With v2-sregTM, we obtain for Cr2NiPt5 (I4/mmm, #139) a total magnetic moment per atom of 0.82 Bohr magnetons per atom.

Calculations on Ti3Pt3Ge2Sn (I-4m2, #119) with PBEsol (remark: doubtful) yield a static dielectric constant κ of 24.7.

With rev-vdW-DF2, we obtain for TaNbPt2Au8 (C2/m, #12) (remark: doubtful: it includes the strain energy of another functional's geometry) an enthalpy of formation of -0.08 eV per atom.

Calculations on Ga4NAs3 (Cm) with HSE06 yield an enthalpy of formation of -0.29 eV per atom.

With MS0, we obtain for Na2PdH6 (Fm-3m, #225) (remark: doubtful) a hole effective mass (harmonic mean over directions) of 1.050 mₑ.

Calculations on Mg2CoPtSb2 (P-4m2, #115) with PET-OMat-S (machine-learned potential) yield an atomic volume of 20.0 Å³/atom.

Calculations on Ba2CoGa (R3m, #160) (uniaxial strain ∥ [11-20]: +1%) with PBEsol+DMFT yield a maximum long-time d-shell magnetic moment in the paramagnetic phase of 0.358 Bohr magnetons, a largest equal-time local magnetic moment of any d shell of 1.448 Bohr magnetons and a quasiparticle mass renormalisation of 1.267.

Calculations on normal spinel magnesium aluminum oxide (uniaxial ε_[111] = +2.4%, ε⊥ = 0) with PBEsol yield a computed minimum vertical band gap of 4.917 eV.

With r2SCAN+D3(BJ), we obtain for Ca2RuH6 (Fm-3m, #225) an average ε∞ of 4.350, a polarization-averaged long-wavelength refractive index of 2.086 and a Δn (ne − no) of 0.000.

Calculations on Hf2NbRh6Zn3 (Immm, #71) (uniaxial strain ∥ [010]: -1.5%) with r2SCAN (remark: without LO-TO splitting) yield a maximum zone-center phonon frequency (no LO-TO splitting) of 225 1/cm.

With r2SCAN, we obtain for CoNiCu (I4mm) an atomic volume of 10.9 Å³/atom.

With vdW-DF3-opt2, we obtain for MgYGaSn (Pmmm, #47) a density of states within about 0.2 eV of the Fermi energy of 0.415 states/eV per atom and a mean Fermi velocity ⟨vF⟩ of 6.760 10⁵ m/s.

With PBEsol, we obtain for Pd3In (P63/mmc, #194) a C33 of 284.4 GPa, a C44 of 41.05 GPa, a ν (Hill average) of 0.382, a vL (polycrystal) of 4.482 km/s, a polycrystalline shear wave velocity of 1.962 km/s and a θD^el of 263.5 K.

With r2SCAN, we obtain for ScHOSe (P21/m, #11) a minimum optical phonon frequency ω_min at the Γ point (imaginary modes negative) of 102.9 1/cm, an average ε∞ of 6.324 and a polarization-averaged long-wavelength refractive index of 2.515.

With r2SCAN+SOC, we obtain for YSc3Al2N6 (P2/m, #10) a me* of 0.28 mₑ.

With HSE06, we obtain for C15 TaV2 (Fd-3m) (-0.8% biaxial strain in the (111) plane) a density of states within about 0.2 eV of the Fermi energy of 1.160 states/eV per atom, an E_strained − E_unstrained of -0.015 meV per atom and a mean biaxial stress (tension positive) of -0.840 GPa.

Calculations on TaAs (tantalum arsenide) (I41md, #109) ([001]–[110] shear strain: +3%) with HSE06 yield an E_strained − E_unstrained of 4.082 meV per atom and a shear component of the stress tensor of 2.738 GPa.

Calculations on Na2AgCl3 (Immm, #71) (+2% equibiaxial strain in (001)) with PBE0 yield an atomic volume of 22.8 Å³/atom.

Calculations on MnInNO (Pmc21, #26) with r2SCAN (remark: not the ground state; without LO-TO splitting) yield a maximum zone-center phonon frequency (no LO-TO splitting) of 556 1/cm.

With PET-MAD-S 1.6 (machine-learned potential), we obtain for Rb2Cu2SeTe (P-6m2, #187) a B0 of 34 GPa.

With PBEsol, we obtain for Cs2NaRhCl6 (Fm-3m) (remark: doubtful) a static dielectric constant κ of 7.2.

With PBEsol, we obtain for CaV2O6 (C2/m) a lattice constant a of 10.36 Å, a b-axis length of 3.620 Å, a c-axis lattice parameter of 7.174 Å, a D_calc of 3.008 g/cm^3, a mean nearest-neighbour distance of 1.777 Å and a conventional unit cell angle β of 102.3 deg. Experimentally, it has a = 10.049, b = 3.671, c = 7.033 Å (powder XRD, on the paper's own axes).

Calculations on InGaYP3 (P63mc, #186) with PBEsol yield an enthalpy of formation of -0.45 eV per atom.

Calculations on ordered Mg0.8Zn0.2O (I4/m, #87) with LDA yield an atomic volume of 9.2 Å³/atom.